Calculated properties

AuCuAgY3Te6 (Cm, monoclinic)
functional: Boltzmann equation in r2SCAN
proportion of κL due to wave-like phonon tunnelling at 300 K (Boltzmann equation, r2SCAN): 19.23 %
r2SCAN Boltzmann-transport lattice thermal conductivity anisotropy (highest/lowest direction) at 300 K: 1.73
r2SCAN BTE phonon thermal conductivity κph in the direction of poorest heat conduction at 300 K: 0.59 W m⁻¹ K⁻¹
mean fractional phonon linewidth at T = 300 K from r²SCAN Boltzmann transport calculations: 5.19 %
r2SCAN BTE lattice thermal conductivity at 300 K, averaged over x, y and z: 0.84 W m⁻¹ K⁻¹

Bi2SnZnCs4Te2 (C2, monoclinic)
functional: Boltzmann equation in r2SCAN
proportion of κL due to wave-like phonon tunnelling at 300 K (Boltzmann equation, r2SCAN): 19.67 %
r2SCAN Boltzmann-transport lattice thermal conductivity anisotropy (highest/lowest direction) at 300 K: 1.97
r2SCAN BTE phonon thermal conductivity κph in the direction of poorest heat conduction at 300 K: 0.24 W m⁻¹ K⁻¹
mean fractional phonon linewidth at T = 300 K from r²SCAN Boltzmann transport calculations: 6.22 %
r²SCAN-calculated mean κph at 300 K: 0.33 W m⁻¹ K⁻¹

IrPTe (Pbca, orthorhombic)
functional: Boltzmann equation in r2SCAN
proportion of κL due to wave-like phonon tunnelling at 300 K (Boltzmann equation, r2SCAN): 0.48 %
r2SCAN Boltzmann-transport lattice thermal conductivity anisotropy (highest/lowest direction) at 300 K: 1.74
r2SCAN BTE phonon thermal conductivity κph in the direction of poorest heat conduction at 300 K: 17.05 W m⁻¹ K⁻¹
mean fractional phonon linewidth at T = 300 K from r²SCAN Boltzmann transport calculations: 0.20 %
r²SCAN-calculated mean κph at 300 K: 24.8 W m⁻¹ K⁻¹

CdSb2 (P21/c)
functional: Boltzmann equation in r2SCAN+rVV10
proportion of κL due to wave-like phonon tunnelling at 300 K (Boltzmann equation, r2SCAN): 4.05 %
r2SCAN Boltzmann-transport lattice thermal conductivity anisotropy (highest/lowest direction) at 300 K: 1.45
r2SCAN BTE phonon thermal conductivity κph in the direction of poorest heat conduction at 300 K: 2.22 W m⁻¹ K⁻¹
mean fractional phonon linewidth at T = 300 K from r²SCAN Boltzmann transport calculations: 2.03 %
r2SCAN BTE lattice thermal conductivity at 300 K, averaged over x, y and z: 2.63 W m⁻¹ K⁻¹

Cu2CdSnSe3S (Cm)
functional: Boltzmann equation in r2SCAN
proportion of κL due to wave-like phonon tunnelling at 300 K (Boltzmann equation, r2SCAN): 1.99 %
mean fractional phonon linewidth at T = 300 K from r²SCAN Boltzmann transport calculations: 3.99 %

Li6C3Cl2 (Pbca, orthorhombic)
functional: Boltzmann equation in r2SCAN
proportion of κL due to wave-like phonon tunnelling at 300 K (Boltzmann equation, r2SCAN): 35.79 %
r2SCAN Boltzmann-transport lattice thermal conductivity anisotropy (highest/lowest direction) at 300 K: 1.20
r2SCAN BTE phonon thermal conductivity κph in the direction of poorest heat conduction at 300 K: 1.59 W m⁻¹ K⁻¹
mean fractional phonon linewidth at T = 300 K from r²SCAN Boltzmann transport calculations: 5.58 %
r²SCAN-calculated mean κph at 300 K: 1.8 W m⁻¹ K⁻¹

Sn4PbZnNa2 (Cc, monoclinic)
functional: Boltzmann equation in r2SCAN
proportion of κL due to wave-like phonon tunnelling at 300 K (Boltzmann equation, r2SCAN): 20.00 %
r2SCAN Boltzmann-transport lattice thermal conductivity anisotropy (highest/lowest direction) at 300 K: 1.14
r2SCAN BTE phonon thermal conductivity κph in the direction of poorest heat conduction at 300 K: 0.71 W m⁻¹ K⁻¹
mean fractional phonon linewidth at T = 300 K from r²SCAN Boltzmann transport calculations: 4.20 %
r2SCAN BTE lattice thermal conductivity at 300 K, averaged over x, y and z: 0.75 W m⁻¹ K⁻¹

AlSbO4 (aluminium antimonate) (Pbcn, orthorhombic)
functional: Boltzmann equation in r2SCAN
proportion of κL due to wave-like phonon tunnelling at 300 K (Boltzmann equation, r2SCAN): 1.31 %
r2SCAN Boltzmann-transport lattice thermal conductivity anisotropy (highest/lowest direction) at 300 K: 1.67
r2SCAN BTE phonon thermal conductivity κph in the direction of poorest heat conduction at 300 K: 23.36 W m⁻¹ K⁻¹
mean fractional phonon linewidth at T = 300 K from r²SCAN Boltzmann transport calculations: 0.54 %
r2SCAN BTE lattice thermal conductivity at 300 K, averaged over x, y and z: 31.47 W m⁻¹ K⁻¹

PtSiS (Pbca, orthorhombic)
functional: Boltzmann equation in r2SCAN+rVV10
proportion of κL due to wave-like phonon tunnelling at 300 K (Boltzmann equation, r2SCAN): 0.32 %
r2SCAN Boltzmann-transport lattice thermal conductivity anisotropy (highest/lowest direction) at 300 K: 1.51
r2SCAN BTE phonon thermal conductivity κph in the direction of poorest heat conduction at 300 K: 21.41 W m⁻¹ K⁻¹
mean fractional phonon linewidth at T = 300 K from r²SCAN Boltzmann transport calculations: 0.28 %
mean phonon thermal conductivity κph at 300 K calculated using r2SCAN with van der Waals corrections: 28.1 W m⁻¹ K⁻¹

CdAs2 (I4122)
functional: Boltzmann equation in r2SCAN+rVV10
proportion of κL due to wave-like phonon tunnelling at 300 K (Boltzmann equation, r2SCAN): 2.53 %
κL,max/κL,min (r2SCAN+vdW, 300 K): 2
κ_lat along the lowest-conductivity axis (T = 300 K, r2SCAN+rVV10): 2.72 W m⁻¹ K⁻¹
average frequency-normalised phonon broadening at 300 K from r2SCAN including dispersion interactions: 1.8 %
r2SCAN BTE lattice thermal conductivity at 300 K, averaged over x, y and z: 3.65 W m⁻¹ K⁻¹

AlGaTeO6 (P-31c, trigonal)
functional: Boltzmann equation in r2SCAN
proportion of κL due to wave-like phonon tunnelling at 300 K (Boltzmann equation, r2SCAN): 2.80 %
r2SCAN Boltzmann-transport lattice thermal conductivity anisotropy (highest/lowest direction) at 300 K: 1.07
r2SCAN BTE phonon thermal conductivity κph in the direction of poorest heat conduction at 300 K: 12.63 W m⁻¹ K⁻¹
mean fractional phonon linewidth at T = 300 K from r²SCAN Boltzmann transport calculations: 1.04 %
r²SCAN-calculated mean κph at 300 K: 13.2 W m⁻¹ K⁻¹

W2TeSeS2 (Amm2)
functional: Boltzmann equation in r2SCAN+rVV10
proportion of κL due to wave-like phonon tunnelling at 300 K (Boltzmann equation, r2SCAN): 0.68 %
mean fractional phonon linewidth at T = 300 K from r²SCAN Boltzmann transport calculations: 0.22 %
mean phonon thermal conductivity κph at 300 K calculated using r2SCAN with van der Waals corrections: 29.02 W m⁻¹ K⁻¹

Al5O3N3 (Pmm2, orthorhombic)
functional: Boltzmann equation in r2SCAN
proportion of κL due to wave-like phonon tunnelling at 300 K (Boltzmann equation, r2SCAN): 0.27 %
r2SCAN Boltzmann-transport lattice thermal conductivity anisotropy (highest/lowest direction) at 300 K: 3.96
r2SCAN BTE phonon thermal conductivity κph in the direction of poorest heat conduction at 300 K: 36.08 W m⁻¹ K⁻¹
mean fractional phonon linewidth ⟨Γ/ω⟩ at T = 300 K from r²SCAN: 0.3 %
r²SCAN-calculated mean κph at 300 K: 81.13 W m⁻¹ K⁻¹

GeSi (P2_1, monoclinic)
functional: Boltzmann equation in r2SCAN
proportion of κL due to wave-like phonon tunnelling at 300 K (Boltzmann equation, r2SCAN): 0.46 %
r2SCAN Boltzmann-transport lattice thermal conductivity anisotropy (highest/lowest direction) at 300 K: 1.09
r2SCAN BTE phonon thermal conductivity κph in the direction of poorest heat conduction at 300 K: 31.70 W m⁻¹ K⁻¹
mean fractional phonon linewidth at T = 300 K from r²SCAN Boltzmann transport calculations: 0.34 %
r²SCAN-calculated mean κph at 300 K: 33.4 W m⁻¹ K⁻¹

SnZnAsP (I2_12_12_1, orthorhombic)
functional: Boltzmann equation in r2SCAN
proportion of κL due to wave-like phonon tunnelling at 300 K (Boltzmann equation, r2SCAN): 0.40 %
r2SCAN Boltzmann-transport lattice thermal conductivity anisotropy (highest/lowest direction) at 300 K: 1.11
r2SCAN BTE phonon thermal conductivity κph in the direction of poorest heat conduction at 300 K: 22.60 W m⁻¹ K⁻¹
mean fractional phonon linewidth at T = 300 K from r²SCAN Boltzmann transport calculations: 0.86 %
r2SCAN BTE lattice thermal conductivity at 300 K, averaged over x, y and z: 23.82 W m⁻¹ K⁻¹
measured: SnZnAsP (alloy, I-42d): thermal conductivity 2.3 W/(m K) (300 K, flash thermal diffusivity)

CdCu2GeTeSe3 (Cm, monoclinic)
functional: Boltzmann equation in r2SCAN+rVV10
proportion of κL due to wave-like phonon tunnelling at 300 K (Boltzmann equation, r2SCAN): 2.69 %
r2SCAN Boltzmann-transport lattice thermal conductivity anisotropy (highest/lowest direction) at 300 K: 1.22
r2SCAN BTE phonon thermal conductivity κph in the direction of poorest heat conduction at 300 K: 3.30 W m⁻¹ K⁻¹
mean fractional phonon linewidth at T = 300 K from r²SCAN Boltzmann transport calculations: 3.24 %
mean phonon thermal conductivity κph at 300 K calculated using r2SCAN with van der Waals corrections: 3.7 W m⁻¹ K⁻¹

CdMgI4 (R-3m, rhombohedral)
functional: Boltzmann equation in r2SCAN+rVV10
proportion of κL due to wave-like phonon tunnelling at 300 K (Boltzmann equation, r2SCAN): 6.67 %
r2SCAN Boltzmann-transport lattice thermal conductivity anisotropy (highest/lowest direction) at 300 K: 5.77
κ_lat along the lowest-conductivity axis (T = 300 K, r2SCAN+rVV10): 0.34 W m⁻¹ K⁻¹
average frequency-normalised phonon broadening at 300 K from r2SCAN including dispersion interactions: 6.9 %
r2SCAN BTE lattice thermal conductivity at 300 K, averaged over x, y and z: 1.42 W m⁻¹ K⁻¹

Al4SbAs3 (P-43m, cubic)
functional: Boltzmann equation in r2SCAN+rVV10
proportion of κL due to wave-like phonon tunnelling at 300 K (Boltzmann equation, r2SCAN): 0.40 %
r2SCAN Boltzmann-transport lattice thermal conductivity anisotropy (highest/lowest direction) at 300 K: 1.00
r2SCAN BTE phonon thermal conductivity κph in the direction of poorest heat conduction at 300 K: 52.69 W m⁻¹ K⁻¹
mean fractional phonon linewidth at T = 300 K from r²SCAN Boltzmann transport calculations: 0.25 %
r2SCAN BTE lattice thermal conductivity at 300 K, averaged over x, y and z: 52.69 W m⁻¹ K⁻¹
direction-averaged lattice thermal conductivity κL for 20 nm grains at 300 K from dispersion-corrected r2SCAN: 6 W m⁻¹ K⁻¹

Sn3PbSe4 (P2_1/m, monoclinic)
functional: Boltzmann equation in r2SCAN+rVV10
proportion of κL due to wave-like phonon tunnelling at 300 K (Boltzmann equation, r2SCAN): 9.21 %
mean fractional phonon linewidth at T = 300 K from r²SCAN Boltzmann transport calculations: 2.16 %
r2SCAN BTE lattice thermal conductivity at 300 K, averaged over x, y and z: 1.26 W m⁻¹ K⁻¹

MgS (magnesium monosulfide) (P6_3/mmc, hexagonal)
functional: Boltzmann equation in r2SCAN+rVV10
proportion of κL due to wave-like phonon tunnelling at 300 K (Boltzmann equation, r2SCAN): 0.87 %
r2SCAN Boltzmann-transport lattice thermal conductivity anisotropy (highest/lowest direction) at 300 K: 2.04
κ_lat along the lowest-conductivity axis (T = 300 K, r2SCAN+rVV10): 14 W m⁻¹ K⁻¹
mean fractional phonon linewidth at T = 300 K from r²SCAN Boltzmann transport calculations: 1.61 %
r2SCAN BTE lattice thermal conductivity at 300 K, averaged over x, y and z: 18.82 W m⁻¹ K⁻¹

CdMgSb4 (C222_1, orthorhombic)
functional: Boltzmann equation in r2SCAN+rVV10
proportion of κL due to wave-like phonon tunnelling at 300 K (Boltzmann equation, r2SCAN): 6.52 %
r2SCAN Boltzmann-transport lattice thermal conductivity anisotropy (highest/lowest direction) at 300 K: 1.21
r2SCAN BTE phonon thermal conductivity κph in the direction of poorest heat conduction at 300 K: 1.03 W m⁻¹ K⁻¹
mean fractional phonon linewidth at T = 300 K from r²SCAN Boltzmann transport calculations: 2.40 %
r2SCAN BTE lattice thermal conductivity at 300 K, averaged over x, y and z: 1.15 W m⁻¹ K⁻¹

IrThSb (Pnma, orthorhombic)
functional: Boltzmann equation in r2SCAN
proportion of κL due to wave-like phonon tunnelling at 300 K (Boltzmann equation, r2SCAN): 9.49 %
mean fractional phonon linewidth at T = 300 K from r²SCAN Boltzmann transport calculations: 2.38 %

Bi4Pb7Te11Se2 (C2/m, monoclinic)
functional: Boltzmann equation in r2SCAN+rVV10
proportion of κL due to wave-like phonon tunnelling at 300 K (Boltzmann equation, r2SCAN): 47.00 %
r2SCAN Boltzmann-transport lattice thermal conductivity anisotropy (highest/lowest direction) at 300 K: 2.26
r2SCAN BTE phonon thermal conductivity κph in the direction of poorest heat conduction at 300 K: 0.30 W m⁻¹ K⁻¹
mean fractional phonon linewidth at T = 300 K from r²SCAN Boltzmann transport calculations: 5.10 %
r2SCAN BTE lattice thermal conductivity at 300 K, averaged over x, y and z: 0.47 W m⁻¹ K⁻¹

Nb2TaLiNa2O6 (P6_3/mmc, hexagonal)
functional: Boltzmann equation in r2SCAN
proportion of κL due to wave-like phonon tunnelling at 300 K (Boltzmann equation, r2SCAN): 1.06 %
mean fractional phonon linewidth ⟨Γ/ω⟩ at T = 300 K from r²SCAN: 1.2 %
r2SCAN BTE lattice thermal conductivity at 300 K, averaged over x, y and z: 23.17 W m⁻¹ K⁻¹

Ag6Cd3Sb4Se9S3 (R3)
functional: Boltzmann equation in r2SCAN
proportion of κL due to wave-like phonon tunnelling at 300 K (Boltzmann equation, r2SCAN): 37.12 %
r2SCAN Boltzmann-transport lattice thermal conductivity anisotropy (highest/lowest direction) at 300 K: 1.04
r2SCAN BTE phonon thermal conductivity κph in the direction of poorest heat conduction at 300 K: 0.39 W m⁻¹ K⁻¹
mean fractional phonon linewidth at T = 300 K from r²SCAN Boltzmann transport calculations: 7.07 %
r²SCAN-calculated mean κph at 300 K: 0.39 W m⁻¹ K⁻¹

Ge2SeS (Pmc2_1, orthorhombic)
functional: Boltzmann equation in r2SCAN+D4
proportion of κL due to wave-like phonon tunnelling at 300 K (Boltzmann equation, r2SCAN): 2.00 %
r2SCAN BTE lattice thermal conductivity at 300 K, averaged over x, y and z: 4.92 W m⁻¹ K⁻¹
average frequency-normalised phonon broadening at 300 K from r2SCAN including dispersion interactions: 1.2 %
κ_lat along the lowest-conductivity axis (T = 300 K, r2SCAN+rVV10): 1.62 W m⁻¹ K⁻¹
r2SCAN Boltzmann-transport lattice thermal conductivity anisotropy (highest/lowest direction) at 300 K: 5.98

Cd2SbAs (Pca2_1, orthorhombic)
functional: Boltzmann equation in r2SCAN+rVV10
proportion of κL due to wave-like phonon tunnelling at 300 K (Boltzmann equation, r2SCAN): 12.00 %
r2SCAN Boltzmann-transport lattice thermal conductivity anisotropy (highest/lowest direction) at 300 K: 1.31
r2SCAN BTE phonon thermal conductivity κph in the direction of poorest heat conduction at 300 K: 0.91 W m⁻¹ K⁻¹
mean fractional phonon linewidth at T = 300 K from r²SCAN Boltzmann transport calculations: 4.00 %
r2SCAN BTE lattice thermal conductivity at 300 K, averaged over x, y and z: 1.01 W m⁻¹ K⁻¹

ZnCdCu4O8 (I-4m2, tetragonal)
functional: Boltzmann equation in r2SCAN
proportion of κL due to wave-like phonon tunnelling at 300 K (Boltzmann equation, r2SCAN): 5.69 %
r2SCAN Boltzmann-transport lattice thermal conductivity anisotropy (highest/lowest direction) at 300 K: 16.23
r2SCAN BTE phonon thermal conductivity κph in the direction of poorest heat conduction at 300 K: 1.11 W m⁻¹ K⁻¹
mean fractional phonon linewidth at T = 300 K from r²SCAN Boltzmann transport calculations: 1.69 %
r2SCAN BTE lattice thermal conductivity at 300 K, averaged over x, y and z: 12.33 W m⁻¹ K⁻¹

rhombohedral tungsten(IV) sulfide
functional: Boltzmann equation in r2SCAN+D4
proportion of κL due to wave-like phonon tunnelling at 300 K (Boltzmann equation, r2SCAN): 0.02 %
mean phonon thermal conductivity κph at 300 K calculated using r2SCAN with van der Waals corrections: 132.0 W m⁻¹ K⁻¹
mean fractional phonon linewidth at T = 300 K from r²SCAN Boltzmann transport calculations: 0.14 %
measured: WS2 (P63/mmc): thermal conductivity 53 W/(m K) (bilayer)

BeCs2GeTe4 (C2/c, monoclinic)
functional: Boltzmann equation in r2SCAN+rVV10
proportion of κL due to wave-like phonon tunnelling at 300 K (Boltzmann equation, r2SCAN): 24.72 %
r2SCAN Boltzmann-transport lattice thermal conductivity anisotropy (highest/lowest direction) at 300 K: 2.53
r2SCAN BTE phonon thermal conductivity κph in the direction of poorest heat conduction at 300 K: 0.26 W m⁻¹ K⁻¹
mean fractional phonon linewidth at T = 300 K from r²SCAN Boltzmann transport calculations: 2.82 %
mean phonon thermal conductivity κph at 300 K calculated using r2SCAN with van der Waals corrections: 0.52 W m⁻¹ K⁻¹

TaMgLaSrO6 (Pc, monoclinic)
functional: Boltzmann equation in r2SCAN
proportion of κL due to wave-like phonon tunnelling at 300 K (Boltzmann equation, r2SCAN): 13.70 %
r2SCAN Boltzmann-transport lattice thermal conductivity anisotropy (highest/lowest direction) at 300 K: 1.19
r2SCAN BTE phonon thermal conductivity κph in the direction of poorest heat conduction at 300 K: 3.15 W m⁻¹ K⁻¹
mean fractional phonon linewidth at T = 300 K from r²SCAN Boltzmann transport calculations: 2.78 %
r²SCAN-calculated mean κph at 300 K: 3.5 W m⁻¹ K⁻¹

Ba4ZrO6 (R-3c)
functional: Boltzmann equation in r2SCAN
proportion of κL due to wave-like phonon tunnelling at 300 K (Boltzmann equation, r2SCAN): 19.03 %
r2SCAN Boltzmann-transport lattice thermal conductivity anisotropy (highest/lowest direction) at 300 K: 1.53
r2SCAN BTE phonon thermal conductivity κph in the direction of poorest heat conduction at 300 K: 1.76 W m⁻¹ K⁻¹
mean fractional phonon linewidth at T = 300 K from r²SCAN Boltzmann transport calculations: 3.30 %
r²SCAN-calculated mean κph at 300 K: 2.1 W m⁻¹ K⁻¹